Ti4ZnGa3 [Fmmm] | r²SCAN | net magnetic moment 0.00 μB per atom
ordered ZnSe0.2S0.8 [I-4m2], start: r²SCAN | G0W0@r2SCAN | least direct gap by G0W0 from r2SCAN 3.36 eV | excess of the least direct gap over the band gap by G0W0 from r2SCAN 0.00 eV
MgNiIr (001) surface [Imma] | r2SCAN+rVV10 | surface energy 2.06 J/m²
Sc3CrO6 [R-3] | r²SCAN | density 4.14 g/cm³ | energy above competing phases -6 meV/atom | cohesive energy 6.76 eV/atom
Ti16C5N3 [R-3m] | r²SCAN (remark: the magnetic order is undecided) | net magnetic moment 0.05 μB per atom
Ho3ScO6 (21-34) surface [R-3] | r²SCAN (remark: 4f levels left out) | ionization potential 4.98 eV
ordered In0.25Al0.75As [P-43m], Cd incorporated on the In sublattice (Cd(In)) | the study of a defect (r2SCAN, against HSE06's band edges) | defect's formation energy in mid-gap, under the growth that favours it 0.14 eV
α-As2Te3 | r2SCAN+rVV10 | volume 29.3 Å³ per atom [observed: volume 28.25 Å³/atom (diffraction)]
Zn2Si2AsP3 [C2] | HSE06 | calculated least direct gap 1.89 eV | calculated band gap with spin-orbit coupling 1.87 eV
CaMg8Cd4Zn3S16 [I-4m2] | r2SCANh | calculated band gap 3.57 eV
BaEr2Te4 [Pnma] | r2SCAN+rVV10 | volume 34.7 Å³ per atom [observed: volume 34.43 Å³/atom (diffraction)]
MgSe2O5 [Pbcn] | r²SCAN | net magnetic moment 0.00 μB per atom
Ag2PdF4 [I4/mmm] | r²SCAN | elongation of the equilibrium shape 1 | flatness of the equilibrium shape 1.23 | mean surface energy of the equilibrium shape 0.26 J/m² | formation energy of a 5 nm particle -1.215 eV per atom
Sb3Se4 [R-3m] | r2SCAN+rVV10 | formation energy -0.17 eV per atom
Fe3Co2 [R-3m] | r²SCAN | largest atomic moment 3.00 μB | magnetisation 2.47 T | size of the spin polarisation at Fermi level 38 % | lead of parallel spins over the best other order 231 meV per magnetic atom [observed: Fe3Co2 (Im-3m): saturation magnetisation 2.45 T (film, electrodeposited with 3 g/L reducer additive, unannealed, under 0.8% boron, VSM)]
CsSmGeS4 [P212121] | r²SCAN | density 4.01 g/cm³ | energy above competing phases -37 meV/atom [observed: density 4.12 g/cm³ (orthorhombic, calculated from X-ray cell)]